DFT-LDA predicts that a sheet of Bi3Sb3Se3TeS5 (remark: doubtful) has an electron affinity of 5.15 eV. DFT (PBE) predicts that the (110) tetragonal Ti2CN surface (P4/mmm, tetragonal) (8.5 Å film) (remark: doubtful: it includes the strain energy of another functional's geometry) has a surface formation energy of 1.32 J/m^2. HSE06 hybrid DFT predicts that the (11-20) trigonal ordered Si0.5Ge0.5 surface (P-3m1, trigonal) (5.9 Å film, hydrogen-capped) has a calculated min. direct gap of 3.001 eV. r2SCAN meta-GGA gives rhombohedral copper aluminum titanium oxide (CuAlTi2O6) (R3, rhombohedral) a calculated maximum bandgap in the neighbourhood of the Fermi energy of 1.116 eV and a calculated gap between the highest occupied and lowest unoccupied levels of 1.116 eV. DFT (PBE) predicts that Nb-site Zr (ZrNb) in rhombohedral LiNbO3 (R3c, rhombohedral) (1 in 8) (remark: doubtful) has a net spin magnetisation per cell of 0.999 μ_B and a maximum local spin moment of 0.089 μ_B. DFT (PBE) predicts that O-site H (HO) (3-fold site) in monoclinic ZrO2 (P2_1/c, monoclinic) (1 in 16) (remark: doubtful: it includes the strain energy of another functional's geometry) has a ΔE_sub of 5.33 eV. PW91 gives the (10-10) surface plane of hexagonal magnesium scandium platinum silicide (MgScPtSi) (P6_3mc, hexagonal) (11.2 Å film) a work function of 3.30 eV. DFT (PBE) predicts that the (11-20) rhombohedral Ag-Cu-Al compound AgCuAl2 surface (R3m, rhombohedral) (4.3 Å film) has a mean nearest-neighbour distance of 2.538 Å, a geometric slab thickness excluding atomic radii of 2.888 Å and a minimum nearest-neighbour distance of 2.416 Å. DFT (PBE) predicts that the neutral O self-interstitial (O_i) in tetragonal copper oxide (CuO) (P4_2/mmc, tetragonal) (32-atom cell, O-rich) has a defect formation enthalpy ΔH_f of 1.70 eV. DFT (PBEsol) gives Ti-site Zr (ZrTi) (site 2 of 2) in orthorhombic ordered Hf0.25Ti0.75N (Cmmm, orthorhombic) (under +1% of biaxial strain in the (001) plane ({110} on the underlying cubic axes), 8.33% Zr) a near-Fermi-level density of states (DOS, window half-width ≈ 0.4 eV) of 0.402 states/eV per atom. PBE+D3(BJ) gives the (10-10) wurtzite CdSe surface (11.4 Å film) (remark: doubtful: it includes the strain energy of another functional's geometry) a surface formation energy of 0.48 J/m^2. DFT (PBEsol) predicts that the (110) monoclinic ordered W0.6Mo0.4 surface (C2/m, monoclinic) (8.4 Å film) has a work function of 4.32 eV. DFT (PBEsol) gives tetragonal Ti-Co-Al compound TiCo2Al2 (I4mm, tetragonal) an E_f of -0.52 eV atom⁻¹. DFT (PBEsol) gives the (110) tetragonal Ta-Ti-Ru compound TaTiRu2 surface (P4/mmm, tetragonal) (4.3 Å film) (remark: doubtful) a near-Fermi-level density of states (DOS, window half-width ≈ 0.2 eV) of 0.796 states/eV per atom. DFT (PBEsol) predicts that monoclinic Ag10SbPS8 (Cm, monoclinic) has an average volume per atom of 19.6 Å^3/atom. LAK gives hexagonal zirconium molybdenum nitride (ZrMoN2) (P-6m2, hexagonal) (remark: doubtful: it includes the strain energy of another functional's geometry) an E_f of -0.91 eV atom⁻¹. r2SCAN meta-GGA gives monoclinic In2GaBAlSb5 (C2, monoclinic) a formation energy referenced to the C2221 phases of In2Ga2AlSb5 and In2B2AlSb5 of -7.942 meV/atom. In the lab, Si (Fd-3m) shows a volume of 20.02 Å³/atom (300 K, diffraction). DFT (PBE) predicts that diamond cubic Si has an average volume per atom of 20.4 Å^3/atom. DFT (PBEsol) gives a neutral Zr-site vacancy (VZr) in a sheet of zirconium sulfide (ZrS2) (36-atom cell, Zr-rich) (remark: doubtful: it includes the strain energy of another functional's geometry) a defect formation enthalpy ΔH_f of 7.24 eV. MACE-MPA-0 (machine-learned potential) gives Ti-site W (WTi) in tetragonal ordered Hf0.5Ti0.5N (P4/mmm, tetragonal) (1 in 8) a ΔE_sub of 3.31 eV. DFT (PBEsol) predicts that monoclinic TlInHfZrO6 (Cm, monoclinic) has an average volume per atom of 19.7 Å^3/atom. rev-vdW-DF2 predicts that a neutral Se vacancy (site 1 of 7) in Hf3TaSe7Te (P3m1) (36-atom cell, from the pure elements) (remark: doubtful: it includes the strain energy of another functional's geometry) has a defect formation enthalpy ΔH_f of 3.93 eV. PET-OMAD-S (machine-learned potential) predicts that a neutral Ge-on-Si antisite (site 4 of 8) in Ge3Si4 (P1) (28-atom cell, Si-rich) has a defect formation enthalpy ΔH_f of -0.01 eV. r2SCAN meta-GGA gives the (11-20) trigonal Cd2ZnSeTe2 surface (P3m1, trigonal) (8.8 Å film) an electron affinity of 3.76 eV. vdW-DF predicts that rhombohedral InBP2 (R3m, rhombohedral) has a near-Fermi-level density of states (DOS, window half-width ≈ 0.4 eV) of 0.064 states/eV per atom. When bulk SrB6 (cubic hexaboride (CaB6 type), Pm-3m) is measured, the band gap is 1.0 eV (20 K, ARPES). DFT (PBEsol) predicts that the (110) surface plane of cubic strontium boride (SrB6) (Pm-3m, cubic) (8.8 Å film) has a calculated energy gap of 0.00 eV. SevenNet-0 (machine-learned potential) predicts that the (111) L12 Co3Pt surface (8.3 Å film) has a surface formation energy of 1.48 J/m^2. DFT-LDA predicts that the (111) surface plane of cubic strontium cobalt hydride (Sr2CoH6) (Fm-3m, cubic) (17.2 Å film) has a near-Fermi-level density of states (DOS, window half-width ≈ 0.2 eV) of 0.193 states/eV per atom. HSE06@PBE gives an atomically thin sheet of monoclinic ordered SnS1.5Se0.5 (Cm, monoclinic) (1 layer) a calculated min. direct gap of 1.854 eV. DFT (PBE) gives the (110) surface of TaNbRu2 (P4/mmm) (8.7 Å film) a surface formation energy of 2.36 J/m^2. DFT-LDA predicts that the (10-10) surface plane of trigonal manganese iron telluride (MnFeTe2) (P-3m1, trigonal) (14.1 Å film) (remark: doubtful: it includes the strain energy of another functional's geometry) has a surface formation energy of 0.91 J/m^2. DFT-LDA predicts that N-site O (ON) in cubic ordered Ga0.25Al0.75N (P-43m, cubic) (1 in 16) (remark: doubtful) has a net spin magnetisation per cell of 0.000 μ_B and a maximum local spin moment of 0.000 μ_B.